Computed values

cesium tetrachlorocuprate (space group Pnma)
functional: r2SCAN+U+rVV10
mean atomic volume: 31.6 Å^3/atom
lab value: volume 32.88 Å³/atom (diffraction)

CoCsSe3Y (space group Cmcm)
functional: r2SCAN+rVV10
mean atomic volume: 29.2 Å^3/atom

O6PaSr2Tl3 (space group C2/m)
functional: r²SCAN
mean atomic volume: 18.7 Å^3/atom

S5SiY2 (space group P2_1/c)
functional: r²SCAN
mean atomic volume: 21.1 Å^3/atom

CaCl6MnTl (space group P-3)
functional: r2SCAN+U+rVV10
mean atomic volume: 27.2 Å^3/atom

LiLa2PdO6 (space group P21/c)
functional: r²SCAN
mean atomic volume: 12.2 Å^3/atom

phase II sodium sulfate
functional: r²SCAN
mean atomic volume: 12.3 Å^3/atom
lab value: Na2SO4 (Cmcm): volume 12.57 Å³/atom (diffraction)

GeLi2Te4Tl2 (space group Fmm2)
functional: r2SCAN+rVV10
mean atomic volume: 29.0 Å^3/atom

BaCa(SeO4)2 (space group R-3)
functional: r²SCAN
mean atomic volume: 15.0 Å^3/atom

Cl6Cu2NaSb (space group R-3)
functional: r2SCAN+rVV10
mean atomic volume: 23.7 Å^3/atom

AuCa2Pt2 (space group Immm)
functional: r²SCAN
mean atomic volume: 21.4 Å^3/atom

RbBa2LaTe4 (space group P2/m)
functional: r2SCAN+rVV10
mean atomic volume: 41.2 Å^3/atom